crystal, symmetry, case, measured, theory, remark, result
triclinic ordered NaSbS₀.₅TeSe₀.₅, "P1, triclinic", -, -, HSE06, -, calculated band gap 0.79 eV
tetragonal ZrS (zirconium monosulfide), "P4/nmm, tetragonal", (001) in-plane biaxial strain of -1%, unstrained ZrS (P4/nmm): volume 19.88 Å³/atom (diffraction), PBEsol, -, volume 17.1 Å³ per atom
tetragonal LiAu (lithium auride), "P4/nmm, tetragonal", 2/2 SL, -, SCAN, -, volume 15.9 Å³ per atom
CaSe, P63/mmc, -, "CaSe (B1, Fm-3m): refractive index 2.274 (at 589 nm); CaSe (rock-salt, Fm-3m): electronic permittivity 5.04", r2SCAN, -, mean electronic relative permittivity 4.060; long-wavelength refractive index (mean over directions) 2.015; birefringence (extraordinary less ordinary index) 0.160
monoclinic ZrPt₂S₆, "C2/m, monoclinic", -, -, r2SCAN, -, calculated smallest direct gap 1.322 eV
triclinic ordered PbHg₂Se₁.₅S₁.₅, "P1, triclinic", (001) in-plane biaxial strain of +3%, -, BEEF-vdW, doubtful: it relaxed to a cell whose proportions differ from the given one's by over 8%, "energy relative to the unstrained cell 1.344 meV/atom; mean in-plane stress, positive in tension 0.188 GPa"
tetragonal YZnSn₂, "P4/nmm, tetragonal", (001) in-plane biaxial strain of +1%, -, r2SCAN, -, lattice constant a 4.380 Å; lattice constant c 9.803 Å; density 6.918 g/cm³; mean distance to the nearest neighbour 2.965 Å; shortest distance from Sn to its first shell of neighbours 2.794 Å; longest distance from Sn to its first shell of neighbours 3.303 Å
trigonal TeAsBr, "P3m1, trigonal", -, -, rev-vdW-DF2, without LO-TO splitting, top optical phonon 227 cm⁻¹
rhombohedral CdAlPS, "R3m, rhombohedral", -, -, PBEsol, -, static permittivity 10.1
CsCl-type CoGa, -, uniaxial [001] strain of +2%, -, SG4, -, lowest optical phonon at the zone centre (negative if imaginary) 244.0 cm⁻¹
tetragonal Y₂PdAg, "P4/mmm, tetragonal", (110) in-plane biaxial strain of +1%, -, optB88-vdW, doubtful, mean Fermi velocity 4.579 10⁵ m/s
SrMg2Ti2O7, Imm2, -1% uniaxial strain along [100], -, MACE-MPA-0 (machine-learned potential), -, volume 11.6 Å³ per atom
orthorhombic PSF₃ (trifluorophosphine sulfide), "Pmn2₁, orthorhombic", -, -, PET-MAD-S 1.6+D3(BJ) (machine-learned potential), -, shear modulus (Hill average) 6.28 GPa; Young's modulus (Hill average) 15.08 GPa; Poisson's ratio (Hill average) 0.200
rhombohedral Na₂SrPbCl₆, "R3, rhombohedral", at the lattice parameters of Na₂SrPbBr₆, -, DD-r2SCANH, -, calculated band gap 7.30 eV
monoclinic CsPdCl₃, "C2/m, monoclinic", -, -, r2SCAN, without LO-TO splitting, top optical phonon 345 cm⁻¹
β-NaS, P63/mmc, -, -, PBEsol, -, calculated band gap 1.18 eV